Simulation summary

crystal; symmetry; theory; shear modulus [GPa]; Young's modulus of elasticity [GPa]; Poisson's coefficient ν; ρ [g/cm³]; K [GPa]; universal anisotropy index A^U; measured
Ca3PdPt6B2; R-3m; DFT-r2SCAN; 66.2; 173; 0.30; 11.9; 147; 0.58; -
Sr5Mg; C2/m; DFT-r2SCAN; 8.0; 19.9; 0.25; 2.53; 13.3; 1.1; -
paraelectric hexagonal YMnO3; -; r2SCAN+U; 78.1; 203; 0.30; 5.10; 171; 0.32; YMnO3 (hexagonal, P63cm): density = 5.14 g/cm³ (single crystal)
FeSn3(PO4)6; R3; r2SCAN+U; 36.3; 88.3; 0.21; 3.45; 51.6; 0.83; -
SbAsTe3; Pnma; r2SCAN+rVV10; 14.3; 36.1; 0.26; 6.08; 23.6; 1.8; -
CrRh2Ir; P4/mmm; DFT-r2SCAN; 165; 408; 0.23; 13.7; 254; 0.34; -
wurtz-stannite Cu2FeSiS4; -; DFT-r2SCAN; 34.1; 90.2; 0.32; 3.94; 84.9; 0.26; density = 3.85 g/cm³ (orthorhombic, calculated from X-ray cell)
Cr2MoO8; Cm; r2SCAN+U+rVV10; 36.1; 91.8; 0.27; 3.76; 38.1; 4.5; -
CaYIn4; Pmmm; DFT-r2SCAN; 29.9; 75.6; 0.26; 6.29; 52.2; 0.43; -
Ta3W5; Im-3m; DFT-r2SCAN; 103; 274; 0.33; 18.4; 276; 0.14; -
Ru2Rh; C2/m; DFT-r2SCAN; 166; 424; 0.28; 12.5; 319; 0.19; -
FeAl12; Im-3; DFT-r2SCAN; 68.0; 163; 0.20; 3.08; 89.4; 0.00; -
Zr2Si2SeS; P4mm; DFT-r2SCAN; 75.7; 185; 0.22; 5.40; 102; 1.5; -
PuCu2Si2; I4/mmm; DFT-r2SCAN; 82.0; 200; 0.22; 8.96; 120; 0.20; -
PrBe13; Fm-3c; DFT-r2SCAN; 125; 273; 0.09; 3.10; 110; 0.00; density = 3.076 g/cm³ (X-ray density)
RbLaTa2O7; P4/mmm; DFT-r2SCAN; 31.9; 85.2; 0.34; 6.87; 81.7; 13; -
VO2(A); P4/ncc; r2SCAN+U; 54.7; 148; 0.35; 4.03; 156; 0.17; "VO2 (monoclinic M1, P21/c): bulk modulus = 194 GPa (single crystal, 300 K, single-crystal XRD equation of state); VO2 (monoclinic, P21/c): density = 4.65 g/cm³ (X-ray density)"
CaPd2Si2; I4/mmm; DFT-r2SCAN; 46.6; 123; 0.32; 5.91; 114; 0.26; -
La4Ag3Au2; P-3m1; DFT-r2SCAN; 17.5; 47.9; 0.37; 9.09; 58.0; 0.31; -
MoCoGa; I4mm; DFT-r2SCAN; 96.9; 249; 0.28; 9.46; 191; 0.65; -
Eu2Mo2O7; R-3m; r2SCAN+U; 87.9; 227; 0.29; 7.11; 180; 0.05; -
HfNb3Mo2; P4/mmm; DFT-r2SCAN; 47.3; 130; 0.38; 10.1; 179; 1.8; -
ZrTaAg; P4/nmm; DFT-r2SCAN; 51.8; 138; 0.33; 11; 136; 0.46; -
Gd3Y13O24; C2; DFT-r2SCAN; 64.5; 169; 0.31; 5.54; 147; 0.11; -
Ti2CuGa3; Cm; DFT-r2SCAN; 77.0; 192; 0.25; 6.86; 126; 0.29; -
C14H18O12S2Zn; P-1; r2SCAN+rVV10; 9.9; 26.6; 0.34; 1.97; 23.7; 11; -
Sc3MgGa2; P4/mmm; DFT-r2SCAN; 38.7; 98.1; 0.27; 4.14; 70.1; 3.6; -
Rh2IrSn4; C2/m; DFT-r2SCAN; 32.6; 88.1; 0.35; 9.84; 93.0; 4.5; -
Er2Fe2Si2C; C2/m; DFT-r2SCAN; 81.6; 197; 0.21; 8.04; 112; 0.42; -
hexagonal MnSb; -; DFT-r2SCAN; 34.6; 85.8; 0.24; 6.79; 53.7; 0.52; density = 6.9 g/cm³
Ca2Rh3As2; C2/m; DFT-r2SCAN; 36.5; 94.9; 0.30; 6.88; 78.2; 0.78; -
CaMnCuC; P4/nmm; DFT-r2SCAN; 40.5; 105; 0.30; 4.79; 87.0; 4.2; -